DFT results

- BiAs5Se6Te3 (P3m1): HSE06+D3 lattice parameter a 3.900 Å, lattice constant c 28.68 Å, D_calc 6.333 g/cm3, ⟨dNN⟩ 2.717 Å
- Ba2Pb2As2O (I4/mmm): DFT (PBEsol) DOS within ~0.2 eV of EF 0.162 states/eV per atom
- V2Nb2S5Se3 (Pm), AFM stacking of FM (001) layers: r²SCAN+D3(BJ) DOS within ~0.4 eV of EF 0.462 states/eV per atom, spin polarisation near the Fermi level 2.71 %, max. atomic spin moment ms 1.417 μ_B
- Nb11V (Cmmm): hybrid DFT (HSE06) DOS within ~0.4 eV of EF 1.186 states/eV per atom
- C5H4N2O3Se2 (P-1): HSE06+D3 calculated energy band gap 3.2 eV
- Ta2Pd3Au4 (C2/m): hybrid DFT (HSE06) calculated energy band gap 0.0 eV
- C10H10FeN4O10 (P-1), at 4.5 GPa: mTASK net magnetization 0.1 μB/atom
- MgBeCd2Te4 (P3m1): DFT (r2SCAN) formation energy per atom -0.6 eV per atom
- Pb5S2SeTe2 (I4mm): MACE-MPA-0 (machine-learned potential) average volume per atom 32 Å^3/atom
- Ba2TiSTe2Se (Immm): DFT (PBEsol) DOS within ~0.2 eV of EF 0.174 states/eV per atom
- Cr2Pt2AgAu3 (Fmmm): rVV10 net magnetization 1.0 μB/atom
- Ir3Al (I4/mcm): DFT (PBEsol) formation energy per atom -0.3 eV per atom
- Bi2Te3 (Fdd2): MVS calculated energy band gap 0.8 eV [expt.: Bi2Te3 (rhombohedral tetradymite, R-3m): band gap 0.15 eV (spectroscopy)]
- chalcopyrite AgAlTe2, at a pressure of 4.5 GPa: DFT (r2SCAN) average volume per atom 28 Å^3/atom [expt.: AgAlTe2 (I-42d) at ambient pressure: volume 29.31 Å³/atom (diffraction)]
- Y5AgSe8 (I-4): hybrid DFT (HSE06) formation energy per atom -1.9 eV per atom
- Ti2Pt3Rh3 (R-3m), in the Ti2Zn3Rh3 lattice: DFT (PBEsol) calculated energy band gap 0.0 eV